Computed values

DFT (PBEsol) predicts that HfSiN₂O (space group Cc) has a volume of 15.1 Å³ per atom. PBE+U gives Rb₂Cr₄O₉ (space group P4₂/m) a volume of 16.7 Å³ per atom. When Se (P21/c) is measured, the volume is 30.28 Å³/atom (diffraction). DFT-LDA predicts that selenium (space group Pm-3m) has a volume of 22.3 Å³ per atom. PET-MAD-S 1.6 (machine-learned potential) predicts that SiGe (space group Imm2) (uniaxial [100] strain of +0.8%) has a volume of 21.5 Å³ per atom. SevenNet-l3i5 (machine-learned potential) gives Sc₂Ni₂N₃Cl₃ (space group P-6m2) a volume of 15.3 Å³ per atom. DFT (PBE) gives Cu2InGaO4 (space group P-3m1) (-2.4% biaxial strain in the (0001) plane) a volume of 12.4 Å³ per atom. Experimentally, unstrained LiNbO3 (R3c) has a volume of 10.61 Å³/atom (293 K, diffraction). DFT (PBE) predicts that ferroelectric lithium niobate (uniaxial [1-100] strain of -0.5%) has a volume of 10.8 Å³ per atom. DFT (PBEsol) gives SrAl2ZrO6 (space group R32) (at 8 GPa) a volume of 9.8 Å³ per atom. PBE+D3(BJ) gives Al₂SbAs (space group P3m1) a volume of 25.9 Å³ per atom. PET-OMAD-S (machine-learned potential) gives W2MoSi6 (space group C222) (-0.75% uniaxial strain along [100]) a volume of 13.2 Å³ per atom. DFT (r2SCAN) gives Zn2Ge2AsP3 (space group C2) (at 4.5 GPa) a volume of 19.5 Å³ per atom. Measurements on BiFeO3 (R3c) find a volume of 12.48 Å³/atom (diffraction). DFT (PBE) predicts that bismuth ferrite (space group R3c) (remark: not the ground state; doubtful) has a volume of 12.4 Å³ per atom. In the lab, ZrSiO4 (I41/amd) shows a volume of 10.90 Å³/atom (diffraction). rigid-ion Morse (force field) predicts that zirconium silicate (space group P4/mmm) has a volume of 9.8 Å³ per atom. DFT-LDA gives In4P3N (space group P-43m) a volume of 22.2 Å³ per atom. Experiment gives RuTi (Pm-3m) a volume of 14.47 Å³/atom (diffraction). DFT-LDA predicts that B2 RuTi has a volume of 13.8 Å³ per atom. DFT (PBE) gives Sn₃SiGe₄ (space group P3m1) (+1% (0001) biaxial strain) a volume of 28.3 Å³ per atom.